Simulation summary

Within SevenNet-l3i5+D3(BJ) (machine-learned potential), As2Te2Se in R3m is found to have an atomic volume of 25 Å³ per atom.
V3Pb in P6_3/mmc ((0001)-plane biaxial strain: +0.5%) was studied in r2SCAN meta-GGA, where its a equals 5.759 Å, its unit-cell edge length c equals 4.512 Å, its ρ_calc equals 9.228 g/cm³, its average nearest-neighbor distance equals 2.601 Å, its shortest V–neighbor distance in the first coordination shell equals 2.505 Å and its longest V bond length in the first coordination shell equals 3.254 Å.
Au2CuIn3Sn6 in P3m1 ((0001)-plane biaxial strain: -0.8%) was studied in PBE+D3, where its calculated bandgap energy equals 0.0 eV.
Measurements on AuCd (phase not stated) find a formation enthalpy of -9.28 kcal/mol (298.15 K). Within DFT (PBEsol), AuCd in Pnma is found to have a formation energy of -0.2 eV/atom.
Ba2PbSnO6 in P4/mmm was studied in rSCAN (remark: doubtful: it includes the strain energy of another functional's geometry), where its formation energy equals -2.2 eV/atom.
Within DFT (PBEsol), TiPtIr2Si4 in Pm (uniaxial strain ∥ [001]: +1.5%) is found to have a longest Ir bond length in the first coordination shell of 3.079 Å and a mean ε_trans of -0.585 %.
A two-dimensional crystal of Bi2Te2Se (isotropic in-plane strain of +3%) was studied in PBE+D3(BJ), where its calculated bandgap energy equals 0.8 eV.
Within MACE-MPA-0+D3(BJ) (machine-learned potential), CaTiO3 in P4mm (remark: doubtful: it relaxed to a cell whose proportions differ from the given one's by over 8%; without LO-TO splitting) is found to have a highest optical phonon frequency at Γ of 662 1/cm.
A two-dimensional crystal of SnMoSe4 was studied in DFT (PBE), where its mean density of states in a window of roughly ±0.2 eV centred on EF equals 0.349 states/eV per atom.
Within PET-OMat-S+D3(BJ) (machine-learned potential), Zr2N2ClBr in Pmm2 is found to have a GH of 30.31 GPa and a Young's modulus E in the Hill approximation of 73.22 GPa.
Measurements on MgZn2O3 (alloy, P63mc) find a band gap of 3.99 eV (film, optical transmission). MgZn2O3 in P3m1 ((0001)-plane biaxial strain: -3%) was studied in DFT (PBEsol), where its calculated min. direct gap equals 1.189 eV.
Ga2B3As5 in R3m was studied in PET-MAD-S 1.6 (machine-learned potential), where its formation energy equals 0.0 eV/atom.
Bi2VPO8 in I-4 was studied in PET-OMAD-S (machine-learned potential), where its GH equals 43.13 GPa, its Young's modulus E in the Hill approximation equals 117.1 GPa, its elastic constant C11 equals 200.3 GPa, its elastic constant C12 equals 134.5 GPa, its elastic constant C13 equals 97.82 GPa and its elastic constant C33 equals 179.5 GPa.
Within DFT (PBEsol), RuCo2IrSi8 in Pmmm is found to have a ρ_calc of 6.438 g/cm³, an average nearest-neighbor distance of 2.321 Å, an a of 3.769 Å, a b of 5.771 Å, a unit-cell edge length c of 7.540 Å and an average of the 8 shortest interatomic distances from the Ir site of 2.464 Å.
Within PBE0@PBE, Sr2ZrSnO6 in P4/mmm (at 3 GPa) is found to have a calculated bandgap energy of 5.0 eV.
Within DFT (PBEsol), Cr2PtSe2Te4 in P3m1 (remark: doubtful: it includes the strain energy of another functional's geometry) is found to have a formation energy of -0.3 eV/atom.
FeV4TaO12 in Cmmm was studied in DFT (PBE) (remark: not the ground state), where its formation energy equals -2.3 eV/atom.
Ti2PdZn in P4/mmm (lattice fixed to that of Mn2PdZn) was studied in rVV10, where its mean density of states in a window of roughly ±0.4 eV centred on EF equals 1.071 states/eV per atom.
Fe6PtAu in P4/mmm (uniaxial strain ∥ [110]: +0.75%) was studied in MACE-MPA-0 (machine-learned potential), where its atomic volume equals 13 Å³ per atom.
AlCoNi in P3m1 was studied in MACE-MPA-0 (machine-learned potential), where its lowest zone-centre optic mode frequency (negative when imaginary) equals 117.2 1/cm.
ordered W0.5Mo0.5Zn6 in R-3m (biaxially strained by -4.5% in the (0001) plane, cell otherwise fixed) was studied in DFT (PBEsol) (remark: doubtful), where its mean density of states in a window of roughly ±0.4 eV centred on EF equals 0.362 states/eV per atom.
When Y2O3 (Ia-3) is measured, the volume is 14.90 Å³/atom (295 K, diffraction). Within LAK, Y2O3 in Pbcn is found to have an atomic volume of 14 Å³ per atom.
PbZnSSe in P4/mmm (4 GPa) was studied in r2SCAN meta-GGA, where its (V − V0)/V0 equals -5.521 %.
CrB-type HfAl was studied in WC, where its mean density of states in a window of roughly ±0.2 eV centred on EF equals 0.555 states/eV per atom and its average vF equals 4.865 10⁵ m/s.
Within DFT (PBEsol), a two-dimensional crystal of SbNbC2 (lattice fixed to that of SbVC2) (remark: doubtful) is found to have an E_vac − E_CBM of 5.4 eV.
KHgBr3 in R-3c was studied in DFT (PBE), where its atomic volume equals 34 Å³ per atom.
MgZn5O6 in P3m1 was studied in rigid-ion Morse (force field), where its atomic volume equals 12 Å³ per atom.
Experiment gives unstrained Bi8Te9 (R-3m) a volume of 34.02 Å³/atom (diffraction). Bi8Te9 in R-3m ((0001)-plane biaxial strain: +1%) was studied in rVV10, where its atomic volume equals 37 Å³ per atom.
Zr2TiPtSi4 in Pm was studied in r2SCAN meta-GGA, where its shortest Ti–neighbor distance in the first coordination shell equals 2.657 Å and its longest Ti bond length in the first coordination shell equals 3.304 Å.
As measured, ZnS (P63mc) has a band gap of 3.83 eV (8H). Within PBE0@PBE, 8H-ZnS is found to have a calculated bandgap energy of 4.2 eV.
ZrGeO4 in P4/mmm was studied in MACE-MPA-0 (machine-learned potential), where its formation energy equals -2.3 eV/atom.
Ta2WS6 in Cm ((001)-plane biaxial strain: -2%) was studied in DFT-LDA, where its calculated bandgap energy equals 0.0 eV.